First-principles data

With HSE12, we obtain for Ni3SbI3 in Pm (on the lattice of Zn3SbI3) (remark: doubtful) a calculated energy band gap of 0.00 eV.
Calculations on Li2CN2 in I4/mmm, no. 139 (+1% biaxial strain in the (001) plane, other dimensions held) with LDA (remark: without LO-TO splitting) yield a highest phonon wavenumber at q = 0 (without LO–TO splitting) of 2085 cm⁻¹. As measured, unstrained Li2CN2 (I4/mmm) has a highest zone-centre phonon of 2035 cm⁻¹ (powder, diffuse-reflectance FTIR).
With B3LYP, we obtain for MnSn2O2Cl2 in C2/m, no. 12 (spins up-up-down) a calculated energy band gap of 3.77 eV.
Calculations on Sb3AsS6 in P21/m, no. 11 with rev-vdW-DF2 yield a formation enthalpy of -0.30 eV/atom.
With r2SCAN, we obtain for BaSrIrMg in R3m, no. 160 (remark: doubtful) a Fermi-surface average of vF of 3.445 10⁵ m/s.
Calculations on K2TaAlO6 in Fm-3m, no. 225 (-3% uniaxial strain along [001]) with HISS yield a volume of 11.6 Å³ per atom.
With PBEsol, we obtain for PtNi3 in I4/mmm, no. 139 a D(E) averaged from about 0.2 eV below to about 0.2 eV above EF of 1.530 states/eV per atom, a degree of spin polarisation around EF of -69.18 %, a Voigt–Reuss–Hill shear modulus of 103.9 GPa, a Young's modulus E in the Hill approximation of 272.4 GPa, an elastic stiffness c11 of 324.6 GPa and an elastic stiffness c12 of 193.9 GPa.
With PBEsol, we obtain for Tl2LiMnH6 in P-3m1, no. 164 an orbital magnetic moment of the most magnetic element of -0.008 μB, a VRH Poisson's ratio of 0.302, a longitudinal sound velocity vl (polycrystalline) of 2.228 km s⁻¹, a shear sound speed (polycrystalline) of 1.186 km s⁻¹ and an elastic-constant Debye temperature TD of 174.4 K.
Calculations on TiSe in Pnma (-1.6% uniaxial strain along [001]) with PET-OMat-S (machine-learned potential) yield an energy relative to the unstrained structure of 1.703 meV per atom and a uniaxial stress σ (positive in tension) of -1.863 GPa.
With PBEsol0, we obtain for Sr2TiO3F2 in P4/nmm, no. 129 a calculated energy band gap of 4.63 eV. In experiments on Sr2TiO3F2 (P4/nmm), the band gap is 3.36 eV (powder, 295 K, diffuse reflectance).
Calculations on Lu2ScAuO6 in P-1, no. 2 with PBEsol yield a formation enthalpy of -2.80 eV/atom.
Calculations on Ca3Fe2O5F2 in I4/mmm, no. 139 with MACE-MPA-0 (machine-learned potential) (remark: without LO-TO splitting) yield a highest phonon wavenumber at q = 0 (without LO–TO splitting) of 672 cm⁻¹.
Calculations on ordered Ga0.25Al0.75As in R3m, no. 160 (-2% biaxial strain in the (0001) plane) with PBEsol yield an energy relative to the unstrained structure of 9.527 meV per atom and a direction-averaged in-plane stress σip (positive for tension) of -3.381 GPa.
With SCAN+rVV10, we obtain for LaSn in Cmcm, no. 63 a D(E) averaged from about 0.2 eV below to about 0.2 eV above EF of 0.737 states/eV per atom and a Fermi-surface average of vF of 3.625 10⁵ m/s.
With PET-OMat-S (machine-learned potential), we obtain for K3Ag2AuAs2 in C2/m, no. 12 (+2.4% biaxial strain in the (001) plane) a volume of 29.8 Å³ per atom.
Calculations on HoGa2 in Fd-3m, no. 227 (on the lattice of HoAl2) with r2SCAN (remark: doubtful: the cells may be in different spin or electronic states, so their differences needn't come from the stated change) yield a D(E) averaged from about 0.2 eV below to about 0.2 eV above EF of 5.503 states/eV per atom, a degree of spin polarisation around EF of -90.41 % and a maximum local spin moment of 3.614 μB. When unstrained HoGa2 (P6/mmm) is measured, the ordered moment is 9.5 μB (for Ho, 4.2 K).
Calculations on CrAu2 in I4/mmm, no. 139 with PBEsol yield a formation enthalpy of 0.11 eV/atom.
With LDA, we obtain for MgTl2Se4 in P-42m (remark: doubtful: it includes the strain energy of another functional's geometry) a formation enthalpy of -0.42 eV/atom.
With HSE06, we obtain for KScS2 in P63/mmc a ρ of 2.674 g cm⁻³, an average nearest-neighbor distance ⟨dNN⟩ of 2.744 angstrom, an a-axis length of 3.819 angstrom, a unit cell dimension c of 14.57 angstrom and a mean bond length between the K site and its 6 nearest neighbours of 3.146 angstrom.
With HSE12, we obtain for CsRbSnI6 in P42/mmc, no. 131 a calculated energy band gap of 0.89 eV.
With PBEsol, we obtain for Ta3Co2 in I4/mmm (remark: without LO-TO splitting) a highest phonon wavenumber at q = 0 (without LO–TO splitting) of 222 cm⁻¹.
With LDA, we obtain for CrFeIr2 in Pmmm, no. 47 (+1% biaxial strain in the (001) plane) an orbital magnetic moment of the most magnetic element of 0.079 μB, an energy relative to the unstrained structure of 5.310 meV per atom and a direction-averaged in-plane stress σip (positive for tension) of 6.951 GPa.
Calculations on InGa4Al2As7 in R3m with PBEsol yield a volume of 23.5 Å³ per atom.
With PBEsol, we obtain for Cr4Mo3 in C2/m, no. 12 a formation enthalpy of 0.10 eV/atom.